Calculated properties

compound  symmetry  system  lab value  functional  remark  result
cubic ZnS  -  under uniaxial strain of -0.8% in the [001] direction  unstrained ZnS (F-43m): volume = 19.84 Å³/atom (diffraction)  PET-OMAD-S (machine-learned potential)  -  cell volume per atom 19 Å³ per atom
LiH  Fm-3m  +3% uniaxial strain along [110], other dimensions held  -  r2SCAN meta-GGA  -  computed energy band gap 3.5 eV
Ba2TiVS6  P-3m1  (0001) in-plane biaxial strain of +2.25%  -  DFT (PBEsol)  -  cell parameter a 6.811 Å; cell length c 5.533 Å; volumetric mass density 4.226 g cm⁻³; ⟨d_NN⟩ 2.572 Å; shortest center-to-vertex distance in the Ba coordination polyhedron 3.357 Å; maximum first-shell bond length around barium 3.449 Å
Li8GeO6  R-3  (0001) in-plane biaxial strain of -0.8%  -  DFT (PBEsol)  -  computed energy band gap 4.3 eV
Au2ScGaSe4  P-3m1  -  -  DFT (PBE)  doubtful  modulus of rigidity (Hill average) 13.16 GPa; isotropic Young's modulus in the Voigt–Reuss–Hill (VRH) scheme 36.37 GPa; elastic stiffness coefficient c11 53.13 GPa; elastic stiffness coefficient c12 31.02 GPa; elastic stiffness coefficient c13 41.53 GPa; elastic stiffness coefficient c33 209.6 GPa
ThCr2Si2-type KNi2Se2  I4/mmm  at a pressure of 4.5 GPa  KNi2Se2 (I4/mmm) at ambient pressure: a = 3.909, c = 13.412 Å (300 K, diffraction)  DFT (PBE)  -  cell parameter a 3.888 Å; cell length c 12.40 Å; volumetric mass density 5.572 g cm⁻³; ⟨d_NN⟩ 2.539 Å; shortest center-to-vertex distance in the Ni coordination polyhedron 2.357 Å; maximum first-shell bond length around nickel 2.357 Å
HgZn7Te8  Pm  -  -  RPBE  -  direction-averaged hole mass m_h (harmonic mean) 0.179 m_0
half-Heusler TiNiGe  F-43m  -  -  DFT (PBE)  -  lowest Γ-point phonon frequency excluding acoustic modes (imaginary reported as negative) 234.8 cm^-1
Pd3CoSe2Te2  P3m1  -1.2% biaxial strain in the (0001) plane  -  MACE-MPA-0 (machine-learned potential)  -  cell volume per atom 19 Å³ per atom
La2ScAlO6  P-6m2  -  -  DFT (PBE)  -  cell parameter a 3.763 Å; cell length c 11.86 Å; volumetric mass density 5.090 g cm⁻³; ⟨d_NN⟩ 2.060 Å
Sc3InN4  R-3m  under uniaxial strain of +2.4% in the [1-100] direction  -  DFT (PBE)  -  average transverse strain -0.475 %
GaAl4P5  Imm2  at a pressure of 1.5 GPa  -  DFT (PBEsol)  -  cell volume per atom 20 Å³ per atom
hcp Sn  P63/mmc  -  Sn (beta-Sn, body-centred tetragonal, I41/amd): highest zone-centre phonon = 125.1 cm⁻¹ (300 K, Raman scattering)  rev-vdW-DF2  without LO-TO splitting  top zone-centre optical mode 90 cm^-1
LiCrC2O6  R32  -  -  DFT (PBE)  doubtful  direction-averaged hole mass m_h (harmonic mean) 5.023 m_0; max. atomic spin moment m_s 2.856 μ_B
Ca2TiPbO6  Fm-3m  -  -  PBE+U  -  cell volume per atom 13 Å³ per atom
anti-rutile Ti2N  -  under uniaxial strain of +1.5% in the [100] direction  -  DFT (PBE)  -  lowest Γ-point phonon frequency excluding acoustic modes (imaginary reported as negative) 80.26 cm^-1
L10 NiFe  -  -  -  RPBE  doubtful: it includes the strain energy of another functional's geometry  energy relative to the R-3m ordering -78.91 meV per atom
tetragonal perovskite BaTiO3  -  at a pressure of 8 GPa  -  DFT (PBEsol)  -  volume change -4.845 %
Sr2NbSnO6  C2/m  -  -  SevenNet-l3i5 (machine-learned potential)  -  ΔE_f -2.5 eV/atom
Hf3Zr3N4O6  Cm  under uniaxial strain of +2% in the [010] direction  -  HSE06@PBE  -  computed energy band gap 4.3 eV
PdSn  Pnma  (100) in-plane biaxial strain of +2%  unstrained PdSn (B31, Pnma): band gap = 0 eV (a metal, no gap)  r2SCAN meta-GGA  -  computed energy band gap 0.0 eV
Sn3Si2C3  Pm  on the lattice of Ge3Si2C3  -  DFT (PBEsol)  -  density of electronic states g(E) within roughly 0.2 eV on either side of the Fermi level 0.087 states/eV per atom
L10 FePt  P4/mmm  -  volume = 13.80 Å³/atom (diffraction)  WC  -  cell volume per atom 14 Å³ per atom
Ta2HfC3  I4/mmm  -  -  PET-OMat-S (machine-learned potential)  -  bulk elastic modulus 283 GPa